Calculated properties

| Compound | Space group | Case | Theory | Remark | Theoretical E_g (direct) [eV] | measured |
|---|---|---|---|---|---|---|
| w-AlN | - | - | PBEsol+D3(BJ) | - | 4.087 | band gap = 6.2 eV (2H, 300 K) |
| TiO2 | - | thin (001)-oriented layer, thickness ≈ 9 Å | RPBE | - | 2.746 | - |
| ordered Sc0.25In0.25Al0.5N | P3m1 | (11-20) surface, 5.0-Å-thick slab | B3LYP | - | 2.640 | - |
| 4H-SnS2 | - | isolated sheet, thickness 1 layer | PBE+D3 | - | 1.784 | bulk SnS2 (CdI2 type (C6), P-3m1): smallest direct gap = 2.88 eV (direct transition, optical absorption) |
| Ag2GeS3 | Cmc21 | (010) surface, 7.0 Å film | HSE06@PBE | - | 2.371 | bulk Ag2GeS3 (Cmc21): smallest direct gap = 2.13 eV (powder, UV-vis diffuse reflectance) |
| Si-I | - | (111) surface, H-passivated thin film, t = 9.4 Å | DFT-PBE | - | 1.803 | bulk Si (Fd-3m): smallest direct gap = 3.43 eV (0 K, at zone centre) |
| BaNaP | P-62m | (10-10) surface, 13.6-Å-thick slab | DFT-PBE | - | 0.585 | - |
| delafossite LaCuO2 | R-3m | - | hybrid DFT (HSE06) | - | 4.176 | - |
| ordered In0.5Ga0.5Se | R3m | - | PBE+D3(BJ) | - | 0.309 | - |
| ordered W0.5Mo0.5Te2 | Cm | - | r²SCAN+D3(BJ) | - | 1.141 | - |
| GeSiO4 | Pc | (010) surface, 21.4 Å film | HSE06@PBE | - | 4.728 | - |
| InAlN2 | P3m1 | (11-20) surface, 9.9 Å film | PBE+D3 | - | 1.095 | Al0.5In0.5N (alloy, wurtzite, P63mc): optical gap = 2.56 eV (film, sputtered on sapphire, degenerate n-type 10^20-10^21 cm-3, Burstein-Moss shifted) |
| PbSiCTe | R3m | - | HSE06@PBE | - | 0.908 | - |
| ordered In0.5Ga0.5S | R3m | isolated sheet, number of layers: 2 | hybrid DFT (HSE06) | - | 2.425 | - |
| Be2BiI | P3m1 | (11-20) surface, 10.3 Å film | DFT-PBEsol | doubtful: the cells may differ in a second way, such as a distortion that only some of them made, so their differences needn't come from the stated change | 1.426 | - |
| InP | - | thin (110)-oriented layer, thickness ≈ 12 Å | BLYP+D3(BJ) | - | 1.276 | - |
| In6SbAs2P3 | P31m | (10-10) surface, 19.5-Å-thick slab | hybrid DFT (HSE06) | - | 1.130 | - |
| wurtzite GaN | P63mc | (10-10) surface, 5.6 Å film | PBE0@PBE | - | 3.775 | bulk GaN (wurtzite, P63mc): band gap = 3.5 eV |
| ordered Hf0.5Zr0.5O2 | P2_1 | - | HSE06@PBE | - | 6.233 | - |
| Ta2O5 | Cmmm | (010) surface, 19.7 Å film | HSE06@PBE | - | 3.866 | bulk Ta2O5 (Amm2): band gap = 4.0 eV (powder, diffuse reflectance) |
| thortveitite-type Mg2As2O7 | C2/m | (110) surface, 15.3 Å film | HSE06@PBE | - | 5.426 | - |
| HfO2 | - | thin (100)-oriented layer, around 8 angstroms thick, outermost oxygen swapped out for selenium | DFT-PBE | - | 0.857 | - |
| Li4NH | I4_1/a | (110) surface, 6.8-Å-thick slab | DFT (r2SCAN) | - | 2.182 | - |
| SrFI | P4/nmm | sheet, 1 layer | hybrid DFT (HSE06) | - | 5.755 | - |
| In2PAs | R3m | - | hybrid DFT (HSE06) | - | 0.771 | - |
| WSSe | P-3m1 | - | r²SCAN+rVV10 | - | 1.300 | WSSe (alloy, P63/mmc): optical gap = 1.77 eV (1 layer, micro-photoluminescence peak) |
| LiGaSSe | Pmn21 | - | HSE06@PBE | - | 1.748 | - |
| ordered WS1.5Se0.5 | Pm | - | HSE06@PBE | - | 1.835 | - |
| ordered RbCl0.5Br0.5 | P4/mmm | (110) surface, 11.6-Å-thick slab | PW91 | - | 3.794 | - |
| Zn2MgS2Se | P3m1 | (11-20) surface, 7.9-Å-thick slab | HSE06@PBE | - | 3.475 | - |
| In2Te2S | Cm | (010) surface, 4.3 Å film | DFT (LDA) | - | 1.616 | - |
| B2AsSb | R3m | - | hybrid DFT (HSE06) | - | 2.204 | - |